DFT (PBEsol) run on CuAu-ordered In0.5Ga0.5P (P-4m2, no. 115) finished: average volume per atom = 22.7 A^3/atom
EAM (force field) run on purple plague (Al2Au) (Fm-3m) finished: average volume per atom = 19.9 A^3/atom; vs experiment: volume 18.00 Å³/atom (diffraction)
DFT (PBE) run on ordered Ga0.5Al0.5N (Pmn2_1, no. 31) finished: average volume per atom = 11.2 A^3/atom
PET-OMAD-S (machine-learned potential) run on Tl2ZnICl3 (P21) finished: average volume per atom = 31.0 A^3/atom
DFT (PBE) run on wurtzite InP (P63mc) finished: average volume per atom = 26.4 A^3/atom; vs experiment: InP (F-43m): volume 25.03 Å³/atom (diffraction)
DFT (PBEsol) run on ZrSb (P213) finished: average volume per atom = 22.1 A^3/atom
PET-OMat-S (machine-learned potential) run on ordered W0.5Mo0.5N (I4mm, no. 107) finished: average volume per atom = 11.7 A^3/atom
DFT (PBE) run on La4Hf3ZrO14 (R-3m, no. 166) finished: average volume per atom = 14.5 A^3/atom
PBEsol+D3(BJ) run on ordered Na1.25Li0.75O (P-43m, no. 215) finished: average volume per atom = 11.6 A^3/atom
PET-MAD-S 1.6 (machine-learned potential) run on Pd4Se (P-421c) finished: average volume per atom = 15.9 A^3/atom
PET-OMat-S (machine-learned potential) run on AuCuSn2 (Imm2, no. 44) finished: average volume per atom = 21.7 A^3/atom
Stillinger-Weber (force field) run on Zn8Se2Te5S (Pm, no. 6) finished: average volume per atom = 25.9 A^3/atom